Calculated properties

MnK3Cs3O4 [P63mc, hexagonal] by PBE+U -> magnetic moment per atom 0.46 μB/atom
SnZn4SiO8 [C2/m, monoclinic] by SevenNet-0 (machine-learned potential) (remark: without LO-TO splitting) -> top zone-centre optical mode 641 cm⁻¹
BZO [I4/mcm, tetragonal] by LDA (remark: doubtful) -> hole conductivity effective mass (directional harmonic mean) 1.254 mₑ
Mo2S2SeTe [P3m1, trigonal] by LDA -> hole conductivity effective mass (directional harmonic mean) 0.929 mₑ
barium carbonate [C2/m, monoclinic] by PBE+D4 -> calculated minimum direct band gap 4.542 eV
TiLa2SnO6 [R-3, rhombohedral] by SevenNet-l3i5 (machine-learned potential) -> elastic tensor component C44 26.68 GPa, Poisson's ratio (Voigt–Reuss–Hill average) 0.335, polycrystalline P-wave velocity 4.702 km/s, transverse wave speed cT in a polycrystalline solid 2.344 km/s, ΘD (elastic) 320.0 K
platinum ditelluride [P-3m1, trigonal] by WC -> electronic density of states near the Fermi level (within about 0.2 eV) 0.419 states/eV per atom, mean carrier speed at the Fermi energy 5.814 10⁵ m/s
Fe4Mn [I4/mmm, tetragonal], +1% biaxial strain in the (001) plane by PBE (remark: doubtful) -> electronic density of states near the Fermi level (within about 0.2 eV) 0.981 states/eV per atom, DOS spin polarization near EF 6.73 %, max. atomic spin moment ms 2.378 μB, energy difference ΔE with respect to the unstrained lattice 2.564 meV/atom, average in-plane normal stress (+ tensile, − compressive) 3.029 GPa
ScNbFe4 [P-6m2], at 5 GPa by revPBE -> magnetic moment per atom 0.92 μB/atom [measured: Sc0.5Nb0.5Fe2 (alloy, P63/mmc) at ambient pressure: saturation moment per atom 0.1433 μB (4 K, magnetometry)]
MoWSe4 [P-6m2, hexagonal], -0.75% uniaxial strain along [0001] by PBE0@PBE -> calculated band gap 1.81 eV [measured: Mo0.5W0.5Se2 (monolayer, P63/mmc): optical gap 1.65 eV (monolayer, 12 K, photoluminescence)]
CrMoO6 [P4212] by PBEsol -> E_form -1.74 eV atom⁻¹
Bi2Te2Se, sheet, -2% biaxial strain in its plane by PBEsol -> IP 5.20 eV